Computed values

When W substituting for Hf in HfNi2ZnAl4 (space group I4/mmm) (1 in 4) is calculated with PET-OMat-S (machine-learned potential), the energy of substitution is 1.49 eV.
We ran TM on Ga$_{Zn}$ (14-fold site) in LaPd$_{4}$Zn$_{8}$ (space group C2/m) (site fraction 1/16) (remark: doubtful: it includes the strain energy of another functional's geometry) and found that its energy of substitution is -0.37 eV.
When zircon-type scandium orthovanadate is calculated with HISS, the calculated bandgap is 4.98 eV. Experimentally, ScVO4 (I41/amd) has an optical gap of 3.49 eV (77 K, lowest band of the luminescence excitation spectrum).
We ran MACE-MPA-0 (machine-learned potential) on neutral V$_{Ge}$ (10-fold site) in Ti$_{5}$Ge$_{3}$ (space group Fmmm) (supercell size: 32 atoms, chemical potential limit: Ti-rich) and found that its defect formation energy is 2.57 eV.
We ran PET-MAD-S 1.6 (machine-learned potential) on a (11-20) slab of Mg$_{2}$LaAs$_{2}$ (space group P-3m1) (10.9 Å thin film) and found that its surface energy γ is 0.96 J/m^2.
We ran DFT (LDA) on As$_{Ge}$ in YCoRuGe$_{2}$ (space group I-4m2) (As doping level: 25%) and found that its density of states within about 0.4 eV of the Fermi energy is 0.468 states/eV per atom.
We ran r²SCAN+SOC on a (010) slab of CaZr$_{5}$N$_{6}$ (space group C2/m) (14.6 Å thin film) and found that its density of states within about 0.2 eV of the Fermi energy is 0.315 states/eV per atom.
When a neutral Na interstitial in KNaAu2Se2 (space group Amm2) (24-atom cell) is calculated with DFT-PBEsol, the calculated maximum gap around the Fermi energy is 1.115 eV and the calculated occupied-unoccupied gap is 0.000 eV.
When Rb$_{4}$ICl$_{7}$ (space group Amm2) is calculated with DFT (LDA), the formation energy from the elements is -1.51 eV per atom.
We ran PET-OMat-S (machine-learned potential) on a neutral Pt vacancy (next to 3 In and 3 Pt) in Ba2Pt4InSn (space group P-3m1) (32-atom cell, from the pure elements) and found that its defect formation energy is 0.61 eV.
When BaAu$_{4}$Bi (space group F-43m) is calculated with optPBE-vdW (remark: doubtful), the density of states within about 0.4 eV of the Fermi energy is 0.346 states/eV per atom.
When In$_{Pd}$ in pyrite-type palladium diselenide (site fraction 1/8) is calculated with optB88-vdW (remark: doubtful: it includes the strain energy of another functional's geometry), the energy of substitution is 0.16 eV.
We ran DFT (r2SCAN) on a (010) slab of Ga$_{3}$AlBAs$_{5}$ (space group Cm) (5.8 Å thin film) and found that its surface energy γ is 0.78 J/m^2.
We ran HISS on the (100) surface of MgC2 (space group P42/mnm) (11.8 Å film) and found that its electron affinity χ is 3.68 eV.
When a (100) slab of YGe$_{3}$ (space group Cmcm) (6.0 Å thin film) is calculated with DFT (r2SCAN), the average nearest-neighbor distance ⟨d$_{NN}$⟩ is 2.562 Å, the slab thickness between the outermost nuclei is 3.983 Å and the shortest interatomic distance d$_{min}$ is 2.412 Å.
When a neutral C vacancy (site 1 of 2) in a sheet of ZnB2C8N8 (19-atom cell) is calculated with DFT-PBEsol, the total spin magnetic moment of the cell is 2 Bohr magnetons.
When neutral Ga$_{P}$ in Ga$_{7}$P$_{2}$As$_{5}$ (space group I-4m2) (pure-element reservoirs, 28-atom supercell) is calculated with DFT-PBEsol, the defect formation energy is 2.22 eV.
When Li substituting for Al in hcp Al (space group P63/mmc) (1 in 36) is calculated with DFT (r2SCAN), the unit cell dimension a is 2.812 Å, the c-axis length is 4.657 Å, the avg. dopant–NN distance (12 neighbors) is 2.822 Å and the volumetric strain based on volume per atom is -0.183 %.
When Ge$_{As}$ in YFe$_{4}$As$_{2}$ (space group P4$_{2}$/mnm) (site fraction 1/8) is calculated with r²SCAN+rVV10, the energy of substitution is 0.58 eV.
When a (10-11) slab of Rh$_{2}$Co$_{3}$ (space group R-3m) (11.2 Å thin film) is calculated with DFT (r2SCAN), the vacuum work function is 4.52 eV.
We ran HISS on a (10-10) slab of Ba$_{2}$Ag$_{3}$In$_{6}$ (space group P-62m) (7.4 Å thin film) (remark: doubtful: it includes the strain energy of another functional's geometry) and found that its surface energy γ is 0.65 J/m^2.
When 4Hb-tantalum(IV) selenide is calculated with rev-vdW-DF2, the density of states within about 0.4 eV of the Fermi energy is 0.574 states/eV per atom.
We ran WC on Zr7TaAu2C4As2 (space group P3m1) (middle pair) and found that its density of states within about 0.4 eV of the Fermi energy is 0.514 states/eV per atom.
When a (0001) film of MnAu3 (about 9 Å thick, with Pt for the outermost Au) is calculated with hybrid DFT (HSE06) (remark: doubtful), the density of states within about 0.2 eV of the Fermi energy is 0.315 states/eV per atom and the DOS spin polarization near E$_{F}$ is 9.67 %.